Within r2SCAN, Al2PAs (space group Cm, monoclinic) is found to have a volume of 21.7 Å³ per atom.
Fe5Co3 (space group Cmmm, orthorhombic) (biaxially strained by +1.5% in the (001) plane) was studied in PBE, where its magnetic moment equals 2.28 μB per atom.
Experiment gives TeO2 (P41212) a Young's modulus of 45 GPa. Experiment gives TeO2 (tetragonal, P41212) a shear modulus of 18.99 GPa (298 K, Hill average from single-crystal constants, ultrasonic pulse). TeO2 (space group P4_2/mnm, tetragonal) was studied in PBE, where its shear modulus (Hill average) equals 49.42 GPa, its Young's modulus (Hill average) equals 133.2 GPa, its elastic constant C11 equals 168.6 GPa, its elastic constant C12 equals 130.2 GPa, its elastic constant C13 equals 119.0 GPa and its elastic constant C33 equals 247.5 GPa.
Within PBEsol, TaNbP2 (space group Pm, monoclinic) is found to have a volume of 17.5 Å³ per atom.
ZrSi5N8 (space group Pm) (-1.6% biaxial strain in the (100) plane) was studied in GFN1-xTB (tight binding), where its volume equals 11.8 Å³ per atom.
Within optB88-vdW, LaRhGe3 (space group I4mm, tetragonal) is found to have a density of states within about 0.2 eV of the Fermi level of 0.333 states/eV per atom.
Pb2TiSnO6 (space group I4/m) was studied in PBEsol, where its lattice constant a equals 5.617 Å, its lattice constant c equals 8.074 Å, its density equals 8.825 g/cm³ and its mean distance to the nearest neighbour equals 2.104 Å.
Within PBE, SrCo3O4 (space group Pm-3m, cubic) is found to have a lowest optical phonon at the zone centre (negative if imaginary) of -214.8 cm⁻¹.
Al2AsSb (space group P-4m2, tetragonal) (biaxially strained by +2% in the (001) plane) was studied in GW (G0W0 from PBE), where its computed smallest direct gap equals 0.942 eV.
Within PBEsol, HfZrN2 (space group P4/mmm) (+1.6% biaxial strain in the (001) plane) is found to have a volume of 11.9 Å³ per atom.
In experiments on TaCr2 (P63/mmc), the volume is 14.11 Å³/atom (diffraction). Within PET-OMat-S (machine-learned potential), TaCr2 (space group P6_3/mmc, hexagonal) is found to have a volume of 13.9 Å³ per atom.
Experiment gives unstrained MoN (hexagonal) a density of 9.2 g/cm³ (298 K). MoN (space group P6_3/mmc, hexagonal) (biaxially strained by -0.8% in the (0001) plane) was studied in r2SCAN, where its lattice constant a equals 2.823 Å, its lattice constant c equals 11.44 Å, its density equals 9.247 g/cm³, its mean distance to the nearest neighbour equals 2.150 Å, its shortest distance from Mo to its first shell of neighbours equals 2.130 Å and its longest distance from Mo to its first shell of neighbours equals 2.208 Å.
GeSb2SeTe3 (space group Imm2, orthorhombic) was studied in PBEsol, where its formation energy equals -0.04 eV per atom.
Within LDA, MnBi2P2I2 (space group R-3m, rhombohedral) is found to have a largest spin moment on one atom of 3.991 μB.
InGaP2 (space group Cm, monoclinic) was studied in PET-MAD-S 1.6 (machine-learned potential), where its volume equals 22.8 Å³ per atom.
Within PBE, spinel ZnCr2S4 (space group Fd-3m) (-2.4% biaxial strain in the (001) plane, other dimensions held) is found to have a mean distance to the nearest neighbour of 2.324 Å, a shortest distance from Cr to its first shell of neighbours of 2.371 Å and a longest distance from Cr to its first shell of neighbours of 2.384 Å.
Within MACE-MPA-0 (machine-learned potential), Na2SrSnO4 (space group P-6m2, hexagonal) (remark: without LO-TO splitting) is found to have a highest zone-center phonon of 634 cm⁻¹.
Experiment gives SiC (α, wurtzite, P63mc) an electron mass of 0.6 m_e. SiC (space group P3m1, trigonal) was studied in RPBE, where its electron effective mass equals 0.36 electron masses.
CrMn2GaN (space group P4/mmm, tetragonal) (biaxially strained by -3% in the (001) plane) was studied in r2SCAN, where its magnetic moment equals 0.73 μB per atom.
When unstrained CsCu2Br3 (Cmcm) is measured, the optical gap is 3.89 eV (powder, photoluminescence excitation peak at room temperature). Within PBE+D3, CsCu2Br3 (space group Cmcm, orthorhombic) (biaxially strained by -3.6% in the (001) plane) (remark: doubtful: it relaxed to a cell whose proportions differ from the given one's by over 8%) is found to have a computed band gap of 1.17 eV.
L12 CuAu3 was studied in WC, where its lowest optical phonon at the zone centre (negative if imaginary) equals 95.29 cm⁻¹.
Within GFN1-xTB (tight binding), GaB4N5 (space group R3m) (-1% biaxial strain in the (10-10) plane) is found to have an electron effective mass of 3.31 electron masses.
Within r2SCAN, geikielite (MgTiO3) (space group R-3, rhombohedral) (remark: doubtful) is found to have an electron effective mass of 3.68 electron masses.
Within PET-OMat-S (machine-learned potential), SnSi5 (space group P3m1, trigonal) is found to have an elastic constant C44 of 41.65 GPa, a Poisson's ratio (Hill average) of 0.234, a Vickers hardness (empirical estimate) of 7.174 GPa, a longitudinal speed of sound in a polycrystal of 6.581 km/s, a transverse speed of sound in a polycrystal of 3.876 km/s and an elastic Debye temperature of 451.8 K.
When AlTaO4 (C2/m) at ambient pressure is measured, the volume is 11.73 Å³/atom (diffraction). AlTaO4 (space group P-4m2, tetragonal) (under 2.5 GPa pressure) was studied in MACE-MPA-0 (machine-learned potential), where its volume equals 10.0 Å³ per atom.
Within PBEsol, PbSnTe2 (space group P4/mmm, tetragonal) (ε = +2.4% along [001], all other strain components zero) is found to have an energy relative to the unstrained cell of 6.769 meV/atom and a uniaxial stress, positive in tension of 2.669 GPa.
Within PBEsol, rutile WO2 (space group P4_2/mnm, tetragonal) is found to have a density of states within about 0.2 eV of the Fermi level of 0.248 states/eV per atom.
As measured, NbN (hexagonal epsilon-NbN, P63/mmc) has a shear modulus of 200.5 GPa (ceramic, 300 K, ultrasonic interferometry). As measured, NbN (hexagonal) has a Young's modulus of 480 GPa. Within SevenNet-0 (machine-learned potential), WC-type NbN (space group P-6m2) is found to have a shear modulus (Hill average) of 152.5 GPa, a Young's modulus (Hill average) of 394.1 GPa, an elastic constant C11 of 472.8 GPa, an elastic constant C12 of 210.8 GPa, an elastic constant C13 of 196.1 GPa and an elastic constant C33 of 742.7 GPa.
TaPtNi2Si4 (space group Pm, monoclinic) was studied in TPSS, where its density of states within about 0.2 eV of the Fermi level equals 0.292 states/eV per atom.
As measured, PbTe (Fm-3m) has a band gap of 0.29 eV (powder, diffuse reflectance). rock-salt PbTe (space group Fm-3m) was studied in PBE, where its computed band gap equals 0.78 eV.
CuWO4 (space group P-1) (-1.5% biaxial strain in the (010) plane) was studied in PBE, where its longest distance from Cu to its first shell of neighbours equals 1.990 Å and its strain normal to the (010) plane equals 1.026 %.
Within PET-OMat-S (machine-learned potential), ZnNiSb2 (space group P-3m1, trigonal) is found to have a volume of 20.2 Å³ per atom.